Computed values

Crystal  Symmetry  Theory  Result  experiment
orthorhombic Ga2Se3  Imm2  HSE06  high-frequency dielectric constant 6.66; index of refraction (n) 2.58; birefringence magnitude 0.037; sub-bandgap reflectance 0.195; electronic polarizability volume 19.2 Å³ per formula unit  Ga2Se3 (F-43m): refractive index = 2.7 (Wemple-DiDomenico fit to the index from reflectance below the gap); Ga2Se3 (phase not stated): electronic permittivity = 8.9
CsDyCdSe3  Cmcm  r2SCAN and r2SCAN+rVV10  high-frequency dielectric constant 5.13; ionic part of the relative permittivity 6.27; index of refraction (n) 2.26; birefringence magnitude 0.325; sub-bandgap reflectance 0.150; electronic polarizability volume 25.6 Å³ per formula unit  -
strontium monoaluminate  C2  r²SCAN  high-frequency dielectric constant 2.75; ionic part of the relative permittivity 7.97; index of refraction (n) 1.66; birefringence magnitude 0.021; sub-bandgap reflectance 0.061; electronic polarizability volume 8.49 Å³ per formula unit  SrAl2O4 (P21): refractive index = 1.649 (at 589 nm, least principal value)
O3-potassium chromite  -  r2SCAN+U and HSE06  high-frequency dielectric constant 3.90; ionic part of the relative permittivity 5.09; index of refraction (n) 1.97; birefringence magnitude 0.233; sub-bandgap reflectance 0.107; electronic polarizability volume 5.64 Å³ per formula unit  -
Rb2ZnH4  Pnma  r²SCAN  high-frequency dielectric constant 2.90; ionic part of the relative permittivity 3.99; index of refraction (n) 1.70; birefringence magnitude 0.006; sub-bandgap reflectance 0.068; electronic polarizability volume 11.9 Å³ per formula unit  -
vanadia  Pbam  r²SCAN  high-frequency dielectric constant 5.41; ionic part of the relative permittivity 40.6; index of refraction (n) 2.33; birefringence magnitude 0.707; sub-bandgap reflectance 0.159; electronic polarizability volume 13.6 Å³ per formula unit  V2O5 (Pmmn): electronic permittivity = 4, refractive index = 2.42
SiO2  C222  r²SCAN  high-frequency dielectric constant 1.95; ionic part of the relative permittivity 1.36; index of refraction (n) 1.40; birefringence magnitude 0.024; sub-bandgap reflectance 0.027; electronic polarizability volume 3.00 Å³ per formula unit  SiO2 (amorphous): refractive index = 1.46 (glass); SiO2 (phase not stated): electronic permittivity = 2.37; SiO2 (quartz (amethyst), P3121): size of the birefringence = 0.009 (single crystal)
Sr6CdHf(BO3)6  R-3  r²SCAN  high-frequency dielectric constant 3.12; ionic part of the relative permittivity 8.75; index of refraction (n) 1.77; birefringence magnitude 0.036; sub-bandgap reflectance 0.077; electronic polarizability volume 39.7 Å³ per formula unit  -
Cu2SiSe3  Cmc2_1  HSE06  high-frequency dielectric constant 7.95; index of refraction (n) 2.82; birefringence magnitude 0.141; sub-bandgap reflectance 0.227; electronic polarizability volume 20.7 Å³ per formula unit  -
monocalcium gallate  Pna2_1  r²SCAN  high-frequency dielectric constant 3.29; ionic part of the relative permittivity 8.27; index of refraction (n) 1.81; birefringence magnitude 0.043; sub-bandgap reflectance 0.084; electronic polarizability volume 9.42 Å³ per formula unit  CaGa2O4 (phase not stated): refractive index = 1.778 (at 589 nm, greatest principal value)
RbVSe2  Fddd  r2SCAN+rVV10 and HSE06  high-frequency dielectric constant 5.42; ionic part of the relative permittivity 2.67; index of refraction (n) 2.33; birefringence magnitude 0.864; sub-bandgap reflectance 0.159; electronic polarizability volume 17.2 Å³ per formula unit  -
Co5RhO8  R-3m  r2SCAN+U and HSE06  high-frequency dielectric constant 5.95; ionic part of the relative permittivity 3.29; index of refraction (n) 2.44; birefringence magnitude 0.050; sub-bandgap reflectance 0.175; electronic polarizability volume 20.5 Å³ per formula unit  -
Ba3MgTiWO9  P6_3mc  r²SCAN  high-frequency dielectric constant 4.14; ionic part of the relative permittivity 16.3; index of refraction (n) 2.03; birefringence magnitude 0.014; sub-bandgap reflectance 0.116; electronic polarizability volume 25.2 Å³ per formula unit  -
SrAu2P4  Fddd  r²SCAN  high-frequency dielectric constant 11.5; ionic part of the relative permittivity 7.21; index of refraction (n) 3.39; birefringence magnitude 0.700; sub-bandgap reflectance 0.296; electronic polarizability volume 29.0 Å³ per formula unit  -
Y2Cr2O7  I4_1/a  HSE06  high-frequency dielectric constant 5.89; index of refraction (n) 2.43; birefringence magnitude 0.005; sub-bandgap reflectance 0.173; electronic polarizability volume 18.2 Å³ per formula unit  -
delafossite silver chromium dioxide  -  HSE06  high-frequency dielectric constant 5.93; index of refraction (n) 2.44; birefringence magnitude 0.110; sub-bandgap reflectance 0.175; electronic polarizability volume 7.14 Å³ per formula unit  -
YTiSbO6  P312  r²SCAN  high-frequency dielectric constant 4.29; ionic part of the relative permittivity 15.7; index of refraction (n) 2.07; birefringence magnitude 0.213; sub-bandgap reflectance 0.122; electronic polarizability volume 14.1 Å³ per formula unit  -
BaSrMgAsP  Cmc2_1  HSE06  high-frequency dielectric constant 7.37; index of refraction (n) 2.71; birefringence magnitude 0.022; sub-bandgap reflectance 0.213; electronic polarizability volume 23.6 Å³ per formula unit  -
potassium tetrabromoindate  Pnna  HSE06  high-frequency dielectric constant 2.99; index of refraction (n) 1.73; birefringence magnitude 0.018; sub-bandgap reflectance 0.071; electronic polarizability volume 19.7 Å³ per formula unit  -
CsLiBr2  P4/nmm  HSE06  high-frequency dielectric constant 2.77; index of refraction (n) 1.67; birefringence magnitude 0.023; sub-bandgap reflectance 0.062; electronic polarizability volume 11.5 Å³ per formula unit  -
Ag3VSe3S  R3m  HSE06  high-frequency dielectric constant 5.38; index of refraction (n) 2.32; birefringence magnitude 0.030; sub-bandgap reflectance 0.158; electronic polarizability volume 31.1 Å³ per formula unit  -
YFeTeO6  P-31c  r2SCAN+U and HSE06  high-frequency dielectric constant 3.85; ionic part of the relative permittivity 9.85; index of refraction (n) 1.96; birefringence magnitude 0.164; sub-bandgap reflectance 0.106; electronic polarizability volume 13.0 Å³ per formula unit  -
SrBiSbO6  P-31c  r²SCAN  high-frequency dielectric constant 3.67; ionic part of the relative permittivity 6.15; index of refraction (n) 1.92; birefringence magnitude 0.264; sub-bandgap reflectance 0.099; electronic polarizability volume 15.4 Å³ per formula unit  -
vanadium trioxide  P-1  r2SCAN+U and HSE06  high-frequency dielectric constant 5.19; ionic part of the relative permittivity 7.71; index of refraction (n) 2.28; birefringence magnitude 0.216; sub-bandgap reflectance 0.152; electronic polarizability volume 7.44 Å³ per formula unit  -